Within LDA, Sc2InGaO6 (space group P-6m2) is found to have a volume of 11.7 Å3/atom.
Within PBEsol, HfTiSi$_{2}$ (space group Pmmm) is found to have a volume of 15.5 Å3/atom.
Within PBE, Ga$_{6}$P$_{2}$As$_{3}$Sb (space group Cm) is found to have a volume of 24.2 Å3/atom.
Within PBEsol, Mo$_{7}$W (space group Im$\bar{3}$m) is found to have a volume of 15.4 Å3/atom.
Mg$_{4}$PCl$_{5}$ (space group P$\bar{6}$2m) was studied in r2SCAN, where its volume equals 24.2 Å3/atom.
Within MACE-MPA-0 (machine-learned potential), SnSiO$_{4}$ (space group Cmmm) is found to have a volume of 10.2 Å3/atom.
Within MACE-MPA-0 (machine-learned potential), BaMn$_{2}$Sb$_{2}$ (space group I4/mmm) (+1.2% uniaxial strain parallel to [110]) (remark: not the ground state) is found to have a volume of 26.3 Å3/atom.
1T-tin diselenide (space group P$\bar{3}$m1) was studied in PBE+D3(BJ), where its volume equals 25.6 Å3/atom. In the lab, it shows a volume of 25.73 Å³/atom (diffraction).